Simulation summary

r2SCAN gives LuCo3 (C2/m) a density of states within about 0.4 eV of the Fermi energy of 0.835 states/eV per atom, a spin polarization near the Fermi level of -56.56 % and a highest spin magnetic moment among all atomic sites of 1.812 Bohr magnetons.
In the lab, bulk Cd0.8Hg0.2Te (alloy, F-43m) shows a band gap of 1.05 eV (300 K, optical transmission). PBEsol predicts that the (010) facet of ordered Cd0.8Hg0.2Te (Cm) (film 6.9 angstroms in thickness) has a calculated lowest direct bandgap of 1.333 eV.
PBEsol gives Cs2ThI2Br4 (I4/mmm) (remark: doubtful: the cell and its end members may not have kept one structure) an alloy formation enthalpy from the Fm-3m parent compounds Cs2ThI6 and Cs2ThBr6 of 2.919 meV per atom.
r2SCAN+D3(BJ)-ATM predicts that the (001) facet of KLiO (Cmce) (film 12.8 angstroms in thickness) has a VBM depth below vacuum of 4.35 eV.
PBEsol+DMFT gives a neutral Mn vacancy (V_Mn) in MnAu5In (P4/mmm) (supercell of 28 atoms) a max. long-lived d moment (PM state) of 4.010 Bohr magnetons and a max. instantaneous d moment of 4.076 Bohr magnetons.
r2SCAN predicts that the (001) facet of Pt3Sn4 (C2/m) (film 10.8 angstroms in thickness) has a work function Φ of 4.59 eV.
r2SCAN+D3(BJ) gives a neutral Sc vacancy (V_Sc) in Sc2ZrAlC (P4/mmm) (supercell of 30 atoms) a density of states within about 0.4 eV of the Fermi energy of 0.354 states/eV per atom.
LDA gives IrNi5Cu2 (Immm) (remark: doubtful: the smearing may have much effect on the result) a highest spin magnetic moment among all atomic sites of 0.003 Bohr magnetons.